| Formula | Space group | Case | Method | Volume [Å3/atom] | experimental value |
|---|---|---|---|---|---|
| InSeF | P63mc | - | PBEsol | 19 | - |
| Ni2Ge | P63/mmc | - | LDA | 11 | - |
| Al2SiS | I-42d, tetragonal | - | PET-MAD-S 1.6 (machine-learned potential) | 22 | - |
| Ta4Nb4NiPd3 | I4mm, tetragonal | - | rMS-RPBEl | 16 | - |
| ScZrRu2 | Fm-3m, cubic | - | r2SCAN | 17 | - |
| titanium | Fddd, orthorhombic | - | PBEsol | 17 | Ti (P63/mmc): volume 17.66 Å³/atom (diffraction) |
| Ag2CdSnTe4 | I-42m, tetragonal | - | r2SCAN | 34 | - |
| Zr2TaNbGe2 | Immm, orthorhombic | +3% biaxial strain in the (001) plane | SCAN+rVV10 | 19 | - |
| Cs3AuI2 | I4/mmm | - | r2SCAN | 56 | - |
| Ta2WRu | Fm-3m | - | rSCAN | 16 | - |
| Ta3W2Co | P4/mmm | - | EAM (force field) | 16 | - |
| Li7TaO6 | R3, rhombohedral | - | MACE-MPA-0+D3(BJ) (machine-learned potential) | 9 | - |